| crystal | space group | case | method | remark | result | measured |
|---|---|---|---|---|---|---|
| MoPt3Ni3 (0001) surface | P6_3/m, hexagonal | film thickness 10.7 Å | hybrid DFT (HSE06) | - | computed band gap 0.0 eV | - |
| LaRh3 | C2/m, monoclinic | - | DFT (r2SCAN) | - | cell parameter a 9.223 Å; length of lattice vector b 5.312 Å; lattice parameter c 9.366 Å | - |
| ZrCuGe (001) surface | Pnma, orthorhombic | film thickness 14.6 Å | DFT-PBEsol | - | mean density of states in a window of roughly ±0.2 eV centred on EF 0.651 states/eV per atom | - |
| WV2O5N | Cmm2, orthorhombic | two dopants in close proximity | BLYP | doubtful: it includes the strain energy of another functional's geometry | binding energy Eb of the defect pair (negative for attraction) 0.157 eV | - |
| ordered Mg0.5Zn0.5Se | Cm, monoclinic | neutral missing Zn atom (v_Zn) (site 1 of 3), supercell size: 24 atoms | DFT (r2SCAN) | - | cell spin magnetic moment 2 μ_B; highest spin magnetic moment among all atomic sites 0.379 μ_B | - |
| Pb3SSe2 | P21/m | (010) surface, 4.3 Å film | hybrid DFT (HSE06) | - | computed band gap 2.2 eV | - |
| AlFeNi2C | P4/mmm, tetragonal | - | DFT-PBEsol | - | atomic volume 10 Å³/atom | - |
| In3Al2N3P2 | Cm, monoclinic | Zn substituting for In (Zn_In) (site 2 of 3), 1 out of 9 | DFT-PBEsol | - | computed HOMO-LUMO energy gap ΔEHL 0.000 eV | - |
| Mg4Ni2PdCu | C2/m, monoclinic | - | DFT-PBEsol | - | atomic volume 15 Å³/atom | - |
| Rb2CdSnCl6 (10-10) surface | R-3, rhombohedral | film thickness 6.6 Å | TASK | - | electron affinity (EA) 2.1 eV | - |
| Cu2NiO3 | Pmmn, orthorhombic | - | DFT (r2SCAN) | not the ground state | mean density of states in a window of roughly ±0.4 eV centred on EF 0.380 states/eV per atom; spin polarisation in the vicinity of the Fermi level 10.45 %; highest spin magnetic moment among all atomic sites 1.607 μ_B | - |
| W2Mo5 | I4/mmm | neutral Mo vacancy (next to 8 W), 35-atom cell, Mo-rich | hybrid DFT (HSE06) | doubtful: it includes the strain energy of another functional's geometry | defect formation energy 4.2 eV | - |
| KLiS (100) surface | P4/nmm, tetragonal | film thickness 8.5 Å | DFT (r2SCAN) | - | surface energy γ 0.5 J/m^2 | - |
| BaSr2RhO5 | Immm | - | r2SCAN-L | - | magnetic moment 0.0 μB/atom | - |
| MgHg2Te3 | Cc, monoclinic | - | DFT-PBEsol | - | atomic volume 34 Å³/atom | - |
| hP12-WB2 | P6_3/mmc, hexagonal | Bi substituting for W (Bi_W), 1 out of 16 | DFT-PBEsol | - | energy of substitution 7.4 eV | - |
| CaAlSiN3 | P2_1, monoclinic | - | TASK | - | electron band mass 1.18 m_0 | - |
| Zr3Rh2PdAl3 | P-62m, hexagonal | - | DFT (LDA) | - | mean density of states in a window of roughly ±0.4 eV centred on EF 0.506 states/eV per atom | - |
| SiGe | Pnnm | (010) surface, 11.8 Å film, hydrogen-capped | hybrid DFT (HSE06) | - | electron affinity (EA) 3.2 eV | - |
| Ga3AlAs3Sb | R3m, rhombohedral | neutral missing Sb atom (v_Sb) (next to 3 Al and 1 Ga), relative to the pure elements, supercell of 48 atoms | DFT (r2SCAN) | doubtful | defect formation energy 2.7 eV | - |
| Ba4LaRu3O12 | C2/m, monoclinic | - | DFT (r2SCAN) | - | cell parameter a 10.27 Å; length of lattice vector b 5.926 Å; lattice parameter c 10.78 Å | a = 10.263, b = 5.936, c = 29.852 Å (powder X-ray diffraction, on the paper's own axes) |
| CsPdTe | C2/m, monoclinic | - | DFT (r2SCAN) | - | mean density of states in a window of roughly ±0.2 eV centred on EF 0.295 states/eV per atom | - |
| V6AlSn | Pm-3, cubic | - | DFT-PBEsol | - | atomic volume 14 Å³/atom | - |
| Ag2SiSe3 (010) surface | P2_1/c, monoclinic | film thickness 6.9 Å | r2SCAN+rVV10 | - | E_vac − E_VBM 5.7 eV | - |
| ordered SrMg0.8Zn0.2 (101) surface | P4/mmm, tetragonal | film thickness 4.0 Å | BEEF-vdW | - | work function Φ 3.0 eV | - |
| Hf4PdCu | P4/mmm | neutral Pd-on-Cu antisite, 54-atom cell | DFT (r2SCAN) | - | average outward breathing displacement of the defect's nearest neighbours 0.009 Å; maximum atomic displacement in the host lattice 0.028 Å | - |
| Sr2ZnSb2 | Cmc21 | Al substituting for Zn, 1 in 6 | DFT (r2SCAN) | - | computed largest Eg near the Fermi energy 0.647 eV; computed HOMO-LUMO energy gap ΔEHL 0.000 eV | - |
| double perovskite Sr2GdRuO6 | - | - | hybrid DFT (HSE06) | not the ground state | computed largest Eg near the Fermi energy 2.244 eV; computed HOMO-LUMO energy gap ΔEHL 2.244 eV; highest spin magnetic moment among all atomic sites 6.915 μ_B | - |
| Nb12Pd3In | Pmmm, orthorhombic | neutral missing Nb atom (v_Nb) (site 5 of 5), supercell size: 32 atoms | DFT (r2SCAN) | - | average outward breathing displacement of the defect's nearest neighbours -0.014 Å; maximum atomic displacement in the host lattice 0.106 Å | - |
| delafossite AgAlO2 | R-3m, rhombohedral | As substituting for O (As_O), 1 out of 14 | DFT-PBEsol | - | energy of substitution 7.2 eV | - |
| c-TiS2 | - | Ir substituting for Ti (Ir_Ti), 1 out of 16 | r2SCAN+SOC | - | energy of substitution 3.6 eV | - |
| alpha′-Ag3In | Pm-3m | (111) surface, 4.8 Å film | PET-MAD-S 1.6 (machine-learned potential) | - | surface energy γ 0.7 J/m^2 | - |